DFT results

epsilon-Ag3Sn [Pmmn] by r2SCAN (remark: doubtful: the k-mesh, or the interpolation on it, may be too coarse) => lattice parameter a 4.813 angstrom, lattice parameter b 6.020 angstrom, lattice constant c 5.202 angstrom [measured: a = 4.78, b = 5.968, c = 5.184 Å (diffraction, on the paper's own axes)]
Cu2PtCo2 [C2/m], Ag replacing Cu, 1 of 14 replaced by r2SCAN (remark: doubtful: the cells may differ in a second way, such as a distortion that only some of them made, so their differences needn't come from the stated change) => lattice parameter a 4.408 angstrom, lattice parameter b 13.15 angstrom, lattice constant c 2.682 angstrom, doped-site bond distance d_avg, averaged over the 12 nearest neighbours 2.697 angstrom, volume change per atom 1.616 %
β-niobium hemicarbide, Na replacing Nb, 1 of 18 replaced by r2SCAN => lattice parameter a 5.439 angstrom, lattice constant c 4.972 angstrom, doped-site bond distance d_avg, averaged over the 3 nearest neighbours 2.324 angstrom, volume change per atom 0.840 %
CoMn2V3 [P4/mmm] by PBEsol => lattice parameter a 2.847 angstrom, lattice constant c 8.497 angstrom, theoretical density 7.752 g/cm^3, mean nearest-neighbour distance 2.449 angstrom, closest atom–atom distance 2.437 angstrom
Ba2Cu3Se2O2 [I4/mmm] by PBEsol => lattice parameter a 4.024 angstrom, lattice constant c 19.78 angstrom, theoretical density 6.795 g/cm^3, mean nearest-neighbour distance 2.360 angstrom, closest atom–atom distance 2.012 angstrom [measured: a = 4.088, c = 19.689 Å (powder neutron diffraction)]
Al2CuNb [P4/mmm], Zn replacing Cu, 1 of 8 replaced by r2SCAN => lattice parameter a 3.961 angstrom, lattice constant c 3.779 angstrom, doped-site bond distance d_avg, averaged over the 12 nearest neighbours 2.783 angstrom, volume change per atom 0.408 %
Al2GaCuRh2Hf3 [Amm2] by r2SCAN => lattice parameter a 3.311 angstrom, lattice parameter b 12.43 angstrom, lattice constant c 7.208 angstrom, theoretical density 10.40 g/cm^3, mean nearest-neighbour distance 2.621 angstrom, closest atom–atom distance 2.491 angstrom
Pt3Cr [P6_3/mmc] by r2SCAN => lattice parameter a 5.490 angstrom, lattice constant c 9.072 angstrom, theoretical density 17.88 g/cm^3, mean nearest-neighbour distance 2.744 angstrom, closest atom–atom distance 2.743 angstrom
Al3InP2As2 [P-4m2] by r2SCAN => lattice parameter a 4.013 angstrom, lattice constant c 11.38 angstrom
PtCo5Fe2 [R3m], Al replacing Co (next to 6 Co and 6 Fe), with 5% aluminum by PBEsol => lattice parameter a 2.557 angstrom, lattice constant c 48.65 angstrom, doped-site bond distance d_avg, averaged over the 12 nearest neighbours 2.532 angstrom, volume change per atom 0.360 %
In3Ag2Au3 [C2/m], Sn replacing In (next to 4 Ag and 6 Au), 1 of 9 replaced by r2SCAN => lattice parameter a 9.284 angstrom, lattice parameter b 3.718 angstrom, lattice constant c 9.443 angstrom, doped-site bond distance d_avg, averaged over the 10 nearest neighbours 2.979 angstrom, volume change per atom 0.639 %
BaLaAl2Ge2 [P-3m1] by r2SCAN => lattice parameter a 4.292 angstrom, lattice constant c 9.771 angstrom
Zr6N [C2/m] by r2SCAN => lattice parameter a 5.686 angstrom, lattice parameter b 9.846 angstrom, lattice constant c 5.179 angstrom
fluorite-type platinum dialuminide, Pd replacing Al, 1 of 16 replaced by r2SCAN => lattice parameter a 5.908 angstrom, doped-site bond distance d_avg, averaged over the 4 nearest neighbours 2.619 angstrom, volume change per atom 0.193 %
GaTi2N MAX phase, In replacing Ti, with 6.25% indium by r2SCAN => lattice parameter a 3.014 angstrom, lattice constant c 13.37 angstrom, doped-site bond distance d_avg, averaged over the 3 nearest neighbours 2.463 angstrom, volume change per atom 1.989 %
YSi3 [I4/mmm], Ti replacing Y (site 2 of 2), with 25% titanium by r2SCAN => lattice parameter a 7.175 angstrom, lattice constant c 10.52 angstrom, doped-site bond distance d_avg, averaged over the 12 nearest neighbours 2.947 angstrom, volume change per atom -4.186 %
Al2In3NP4 [Cm], O replacing P (next to 1 Al and 3 In), 1 of 12 replaced by r2SCAN => lattice parameter a 6.656 angstrom, lattice parameter b 19.48 angstrom, lattice constant c 3.884 angstrom, doped-site bond distance d_avg, averaged over the 4 nearest neighbours 2.288 angstrom, volume change per atom -2.557 %
Co8RhTa3 [P2/m], Zr replacing Ta (next to 10 Co and 2 Rh), 1 of 6 replaced by r2SCAN => lattice parameter a 5.161 angstrom, lattice parameter b 3.645 angstrom, lattice constant c 8.149 angstrom, doped-site bond distance d_avg, averaged over the 12 nearest neighbours 2.622 angstrom, volume change per atom 1.060 %
PdRuP [F-43m], Au replacing Pd, 1 of 8 replaced by r2SCAN => lattice parameter a 5.576 angstrom, doped-site bond distance d_avg, averaged over the 4 nearest neighbours 2.475 angstrom, volume change per atom 0.794 %
BaMgGa [P4/nmm] by r2SCAN => lattice parameter a 4.773 angstrom, lattice constant c 8.044 angstrom
ZnPd6Cr [Pmmm], Pt replacing Pd (next to 2 Cr, 8 Pd and 2 Zn), 1 of 24 replaced by PBEsol => lattice parameter a 3.848 angstrom, lattice parameter b 3.851 angstrom, lattice constant c 7.652 angstrom, doped-site bond distance d_avg, averaged over the 12 nearest neighbours 2.716 angstrom, volume change per atom 0.033 %
chalcopyrite zinc tin antimonide, Cd replacing Sn, 1 of 8 replaced by r2SCAN => lattice parameter a 6.285 angstrom, lattice constant c 12.71 angstrom, doped-site bond distance d_avg, averaged over the 4 nearest neighbours 2.810 angstrom, volume change per atom -0.590 %
Ga4PdSc5 [P4/mmm] by r2SCAN => lattice parameter a 3.352 angstrom, lattice constant c 16.49 angstrom
CuAu2Sc3 [P-3m1] by r2SCAN => lattice parameter a 4.721 angstrom, lattice constant c 11.64 angstrom
FePdCl4 [I-4] by r2SCAN (remark: doubtful) => lattice parameter a 6.981 angstrom
Mn2Zr3S8 [C2/m] by HSE06 => lattice parameter a 12.13 angstrom, lattice parameter b 7.344 angstrom, lattice constant c 6.453 angstrom, theoretical density 3.721 g/cm^3, mean nearest-neighbour distance 2.505 angstrom, β angle of the conventional unit cell 96.50 degrees
Hf3Ir2CuAl3 [P31m], Au substituting for Ir, 1 in 6 by r2SCAN => lattice parameter a 7.129 angstrom, lattice constant c 3.433 angstrom, doped-site bond distance d_avg, averaged over the 9 nearest neighbours 2.804 angstrom, volume change per atom 1.065 %
Al3PtCa2 [R-3m] by r2SCAN => lattice parameter a 5.515 angstrom, lattice constant c 13.46 angstrom
delafossite silver indium oxide, Ta replacing Ag, 1 of 7 replaced by r2SCAN => lattice parameter a 3.295 angstrom, lattice constant c 19.10 angstrom, doped-site bond distance d_avg, averaged over the 2 nearest neighbours 1.947 angstrom, volume change per atom 1.406 %
La2Ir3PtSn4 [P-4m2] by r2SCAN => lattice parameter a 4.511 angstrom, lattice constant c 10.87 angstrom
Sn4CoSc [Fmmm], Rh replacing Co, 1 of 4 replaced by r2SCAN (remark: doubtful: the k-mesh, or the interpolation on it, may be too coarse) => lattice parameter a 9.060 angstrom, lattice parameter b 9.105 angstrom
ScGeSe [P4/nmm], Y replacing Sc, with 12.5% yttrium by r2SCAN => lattice parameter a 3.718 angstrom, lattice constant c 8.683 angstrom, doped-site bond distance d_avg, averaged over the 9 nearest neighbours 2.976 angstrom, volume change per atom 1.965 %